Computed values

| compound | space group | case | measured | method | computed band gap [eV] |
|---|---|---|---|---|---|
| monoclinic HfO2 | P21/c | - | band gap = 5.7 eV (monoclinic) | HSE06@PBE | 5.89 |
| α-cristobalite SiO2 | - | +2% uniaxial strain along [110], other dimensions held | unstrained SiO2 (phase not stated): band gap = 9.0 eV (indirect) | SCAN | 5.94 |
| HfCl4 | #13 | +1% uniaxial strain along [001], other dimensions held | - | HSE06@PBE | 5.38 |
| B3 MgO | - | - | MgO (NaCl type, Fm-3m): band gap = 8.0 eV | optB88-vdW+U | 3.71 |
| ordered HgS0.5Se0.5 | #115 | -0.5% uniaxial strain along [001] | - | GGA-PBEsol | 0.00 |
| HfZrSnGeO8 | #6 | -1.5% uniaxial strain along [001], other dimensions held | - | GW (G₀W₀@PBEsol) | 3.98 |
| AuSn2Sb2 | #41 | +1% biaxial strain in the (001) plane | - | optB88-vdW | 0.00 |
| Mg2ZnCl6 | - | sheet | - | GGA-PBE | 4.75 |
| 4H-ZnS | #186 | - | band gap = 3.85 eV (4H) | HSE06@PBE | 3.45 |
| MgHgIn4S8 | F-43m | +4.5% biaxial strain in the (110) plane, other dimensions held | - | r²SCAN | 0.79 |
| GeGa2Te4 | - | sheet | - | DFT-LDA | 0.00 |
| NiAs-type MgTe | - | - | MgTe (phase not stated): band gap = 3.49 eV | PBE0@PBE | 2.13 |
| ordered GeS1.5Se0.5 | #156 | - | - | PBE+rVV10L | 0.00 |
| orthorhombic MgGeN2 | #33 | - | MgGeN2 (Pna21): band gap = 4.28 eV (film, optical transmittance) | r²SCAN | 3.35 |
| CuPt-ordered In0.5Al0.5P | #160 | - | In0.5Al0.5P (alloy, F-43m): smallest direct gap = 2.69 eV (film, 5 K) | HSE06@PBE | 2.05 |
| WTeO6 | - | sheet | - | HSE | 0.00 |